## CoPt3Al4 (space group No. 146)
EAM (force field) results
volume per atom: 14.8 Å³/atom

## PdNiSi4 (space group No. 166)
GGA-PBEsol results
calculated E_gap: 0.00 eV

## Ta3TiC2 (space group No. 164)
MACE-MPA-0 (machine-learned potential) results
single-crystal elastic constant C44: 73.60 GPa
largest normal-mode wavenumber at the simulation cell's Brillouin-zone center: 621.1 cm^-1
energy relative to the composition-weighted average of Ti2C and Ta2C in their P-3m1 forms: -13.19 meV/atom
ν_VRH: 0.312
polycrystalline longitudinal sound velocity: 5.500 km s⁻¹
S-wave velocity of the polycrystalline material: 2.874 km s⁻¹

## Ta2NbGe2 (space group No. 127)
GGA-PBEsol results
bulk modulus B_0: 200 GPa

## SrCaAuBi (space group No. 216)
r2SCAN meta-GGA results
remark: doubtful: two programs disagree under PBEsol
electron effective mass m*: 0.14 m_0

## La2IrCuC (space group No. 123)
GGA-PBEsol results
volume per atom: 21.1 Å³/atom

## Ca2WSeO8 (space group No. 82)
GGA-PBEsol results
static k value: 10.8

## LaPdZnGe2 (space group I-4m2), -2% biaxial strain in the (110) plane
HSE06 hybrid DFT results
volume per atom: 18.9 Å³/atom

## LiNbCu4 (space group F-43m)
HSE06 hybrid DFT results
lowest Γ-point phonon frequency excluding acoustic modes (imaginary reported as negative): 73.84 cm^-1

## CoAlGe (space group No. 129), +1% biaxial strain in the (110) plane
r2SCAN meta-GGA results
strain perpendicular to the (110) plane: -0.640 %

## AgPdAl2 (space group Fm-3m)
HSE06 hybrid DFT results
calculated E_gap: 0.00 eV

## Ti8Mo2NiPt (space group No. 139)
DFT-LDA results
D(E) averaged from about 0.4 eV below to about 0.4 eV above E_F: 1.330 states/eV per atom

## 3R-MoTe2
rev-vdW-DF2 results
volume per atom: 25.7 Å³/atom
observed: MoTe2 (P63/mmc): volume 24.96 Å³/atom (diffraction)

## FrInTe2 (space group No. 194)
r2SCAN meta-GGA results
remark: without LO-TO splitting
highest optical phonon frequency at Γ: 159 cm^-1

## CsRbLi2I4 (space group No. 44), -1% biaxial strain in the (100) plane
r2SCAN meta-GGA results
volume per atom: 41.2 Å³/atom

## HgZn2Te3 (space group No. 156)
GGA-PBEsol results
calculated direct band gap: 0.236 eV